{"compound": "(100)-oriented TiAgIn surface", "space_group": "C2/m, monoclinic", "system": "film thickness 21.4 Å", "method": "HSE06", "remark": "doubtful: it includes the strain energy of another functional's geometry", "γ_surf [J/m^2]": 1.1}
{"compound": "ordered ZnS₀.₅Se₀.₅", "space_group": "Pmm2, orthorhombic", "method": "HSE12s", "calculated largest energy gap near the Fermi level [eV]": 2.943, "calculated highest occupied to lowest unoccupied eigenvalue gap [eV]": 2.943}
{"compound": "(112̄0)-oriented 2H-barium nickelate surface", "system": "film thickness 5.6 Å", "method": "r2SCAN+rVV10", "γ_surf [J/m^2]": 1.1}
{"compound": "(100)-oriented CaNiPN surface", "space_group": "P4/nmm, tetragonal", "system": "film thickness 10.9 Å", "method": "HSE06", "remark": "doubtful: it includes the strain energy of another functional's geometry", "γ_surf [J/m^2]": 1.3}
{"compound": "Hf2Ni3CuAl2", "space_group": "P3m1", "system": "neutral Ni interstitial, 32-atom cell, from the pure elements", "method": "PBEsol", "formation energy E_f [eV]": 0.1}
{"compound": "Ba2Pb", "space_group": "Pnma", "system": "(001) surface, 5.3 Å film", "method": "PBEsol", "γ_surf [J/m^2]": 0.5}
{"compound": "(101̄0)-oriented Y₂ZrN₃ surface", "space_group": "P3̄m1, trigonal", "system": "film thickness 11.6 Å", "method": "r2SCAN", "average DOS within approximately ±0.2 eV of the Fermi level [states/eV per atom]": 0.246}
{"compound": "BaPdAgZn", "space_group": "R3m, rhombohedral", "method": "r2SCAN", "unit-cell parameter a [Å]": 4.517, "c [Å]": 16.86, "density ρ [g/cm^3]": 6.972, "average nearest-neighbor distance ⟨d_NN⟩ [Å]": 2.810, "shortest interatomic distance d_min [Å]": 2.626}
{"compound": "ordered In₀.₆Al₀.₄P", "space_group": "C2/m, monoclinic", "system": "Zn_Al center, on 1 of 6 sublattice sites", "method": "r2SCAN", "unit-cell parameter a [Å]": 12.47, "cell length b [Å]": 3.764, "c [Å]": 9.251, "average of the 6 shortest interatomic distances from the doping site [Å]": 2.645, "ΔV/V (per-atom volumes) [%]": 0.218}
{"compound": "D019 Ti3Sn", "space_group": "P63/mmc", "system": "(10-10) surface, 10.1 Å film", "method": "r2SCAN", "average DOS within approximately ±0.2 eV of the Fermi level [states/eV per atom]": 1.354}
{"compound": "(010)-oriented CsBiN surface", "space_group": "C2/m, monoclinic", "system": "film thickness 8.1 Å", "method": "r2SCAN", "average nearest-neighbor distance ⟨d_NN⟩ [Å]": 2.484, "vertical distance between the film's topmost and bottommost nuclei [Å]": 5.794, "shortest interatomic distance d_min [Å]": 1.108}
{"compound": "(001)-oriented Pb₂SeO₄F₂ surface", "space_group": "C2/c, monoclinic", "system": "film thickness 8.3 Å", "method": "r2SCAN", "calculated E_g^dir [eV]": 4.356}
{"compound": "MgTl2SiSe4", "space_group": "I-42m", "method": "r2SCAN", "density ρ [g/cm^3]": 5.973, "average nearest-neighbor distance ⟨d_NN⟩ [Å]": 2.578, "unit-cell parameter a [Å]": 8.128, "c [Å]": 6.539, "mean bond length at the Se site for 2-fold coordination [Å]": 2.449}
{"compound": "Ta₂AgAl₃", "space_group": "P6₃/mmc, hexagonal", "method": "SevenNet-0 (machine-learned potential)", "isotropic shear modulus μ (Hill approximation) [GPa]": 43.92, "isotropic Young's modulus in the Voigt–Reuss–Hill (VRH) scheme [GPa]": 119.1, "elastic stiffness coefficient c11 [GPa]": 211.9, "elastic stiffness coefficient c12 [GPa]": 87.98, "elastic stiffness coefficient c13 [GPa]": 101.6, "elastic stiffness coefficient c33 [GPa]": 239.4}
{"compound": "(010)-oriented CoCu₂Al surface", "space_group": "C2/m, monoclinic", "system": "film thickness 5.4 Å", "method": "r2SCAN", "γ_surf [J/m^2]": 2.0}
{"compound": "Hf4RhPd", "space_group": "Cmmm", "system": "(100) surface, 4.6 Å film", "method": "PET-OMat-S (machine-learned potential)", "γ_surf [J/m^2]": 1.6}
{"compound": "PdNi₂S₄", "space_group": "I4₁/amd, tetragonal", "system": "Ni_Pd× center, 28 atoms per supercell", "method": "N12", "average DOS within approximately ±0.4 eV of the Fermi level [states/eV per atom]": 0.626}
{"compound": "Mg₆YAg₄", "space_group": "P6̄m2, hexagonal", "system": "Mn_Mg center (13-fold site), on 1 of 18 sublattice sites", "method": "r2SCAN", "unit-cell parameter a [Å]": 8.545, "c [Å]": 3.677, "average of the 13 shortest interatomic distances from the doping site [Å]": 3.137, "ΔV/V (per-atom volumes) [%]": -0.648}
{"compound": "CrPd₉Au₂", "space_group": "P4/mmm, tetragonal", "system": "In_Au center, on 1 of 4 sublattice sites", "method": "PBEsol", "remark": "not the ground state", "degree of spin polarisation around E_F [%]": 19.85, "largest on-site spin moment [μ_B]": 2.691}
{"compound": "TaIrSi", "space_group": "Pnma, orthorhombic", "expt.": "a = 6.381, b = 3.787, c = 7.268 Å (diffraction, on the paper's own axes)", "method": "r2SCAN", "unit-cell parameter a [Å]": 6.400, "cell length b [Å]": 3.780, "c [Å]": 7.274, "density ρ [g/cm^3]": 15.14, "average nearest-neighbor distance ⟨d_NN⟩ [Å]": 2.482, "shortest interatomic distance d_min [Å]": 2.393}
{"compound": "Nb₄O₅", "space_group": "P4₂/nmc, tetragonal", "method": "SCAN", "average DOS within approximately ±0.4 eV of the Fermi level [states/eV per atom]": 0.321}
{"compound": "ordered Al₀.₇₅In₀.₂₅Se", "space_group": "Cm, monoclinic", "method": "LDA", "remark": "doubtful: it includes the strain energy of another functional's geometry", "InSe–AlSe mixing energy (R3m endmembers as reference) [meV/atom]": 1.213}
{"compound": "(100)-oriented La₂Sb surface", "space_group": "I4/mmm, tetragonal", "system": "film thickness 4.6 Å", "method": "r2SCAN", "average nearest-neighbor distance ⟨d_NN⟩ [Å]": 3.228, "vertical distance between the film's topmost and bottommost nuclei [Å]": 3.370, "shortest interatomic distance d_min [Å]": 3.187}
{"compound": "TaPO₅", "space_group": "P4/nmm, tetragonal", "method": "DD-r2SCANH", "calculated band-gap energy [eV]": 6.5}
{"compound": "BaTiO3", "space_group": "C2/m", "expt.": "BaTiO3 (R3m): volume 12.84 Å³/atom (diffraction)", "method": "r2SCAN+D3(BJ)-ATM", "V/N [Å^3/atom]": 16}
{"compound": "Al₂GeSe", "space_group": "Pmmm, orthorhombic", "method": "SevenNet-0 (machine-learned potential)", "remark": "doubtful", "V/N [Å^3/atom]": 19}
{"compound": "In₂AlP₃", "space_group": "C222₁, orthorhombic", "system": "Hg_In center (site 1 of 2), on 1 of 8 sublattice sites", "method": "PBEsol", "substitution energy [eV]": 1.4}
{"compound": "PdPt₃Te₇Se", "space_group": "P1, triclinic", "method": "HSE06", "calculated band-gap energy [eV]": 0.0}
{"compound": "ordered MoVS₁.₅Se₂.₅", "space_group": "Pm, monoclinic", "system": "Cr_Mo center (next to 4 S and 2 Se), on 1 of 4 sublattice sites", "method": "r2SCAN+rVV10", "remark": "doubtful: the cells may be in different spin or electronic states, so their differences needn't come from the stated change", "average DOS within approximately ±0.4 eV of the Fermi level [states/eV per atom]": 0.367, "cell spin magnetic moment [μ_B]": 3.285}
{"compound": "Zn₇S₂Te₅", "space_group": "R3m, rhombohedral", "method": "SevenNet-l3i5 (machine-learned potential)", "isotropic shear modulus μ (Hill approximation) [GPa]": 19.92, "isotropic Young's modulus in the Voigt–Reuss–Hill (VRH) scheme [GPa]": 52.63, "elastic stiffness coefficient c11 [GPa]": 80.45, "elastic stiffness coefficient c12 [GPa]": 37.08, "elastic stiffness coefficient c13 [GPa]": 29.36, "elastic stiffness coefficient c33 [GPa]": 88.40}
{"compound": "GaAl₂AsSb₂", "space_group": "I4̄m2, tetragonal", "system": "Sn_Ga center, on 1 of 5 sublattice sites", "method": "r2SCAN", "substitution energy [eV]": 1.4}
{"compound": "Ti3Pd5", "space_group": "P4/mmm", "system": "Be substituting for Pd (next to 2 Pd and 8 Ti), 10% Be", "method": "HSE06", "average DOS within approximately ±0.4 eV of the Fermi level [states/eV per atom]": 0.479}